Calculated properties

r2SCAN+rVV10 run on monoclinic C₃H₉ClSi (P2₁/m, no. 11), P = 0.5 GPa finished: atomic volume = 10 Å^3/atom; vs experiment: C3H9ClSi (P21/m) at ambient pressure: volume 11.72 Å³/atom (157 K, diffraction)
DFT-LDA run on wurtzite HgSe (P6₃mc, no. 186) finished: atomic volume = 28 Å^3/atom; vs experiment: HgSe (F-43m): volume 28.07 Å³/atom (diffraction)
DFT (PBEsol) run on Ba2IrAl (R3m) finished: atomic volume = 35 Å^3/atom
rVV10 run on triclinic C₁₆H₈N₂ (P1̄, no. 2), P = 1 GPa finished: atomic volume = 10 Å^3/atom; vs experiment: C16H8N2 (P-1) at ambient pressure: volume 10.38 Å³/atom (103 K, diffraction)
rVV10 run on PbS (Cmcm) finished: atomic volume = 27 Å^3/atom; vs experiment: PbS (Fm-3m): volume 25.91 Å³/atom (150 K, diffraction)
PET-OMAD-S (machine-learned potential) run on TiMoAl6 (Cmme), at 8 GPa finished: atomic volume = 14 Å^3/atom
hybrid DFT (HSE06) run on monoclinic InAl₂N₂Sb (Cm, no. 8) finished: atomic volume = 18 Å^3/atom
MACE-MPA-0 (machine-learned potential) run on orthorhombic Sr₆ZnAl (Fmmm, no. 69) finished: atomic volume = 42 Å^3/atom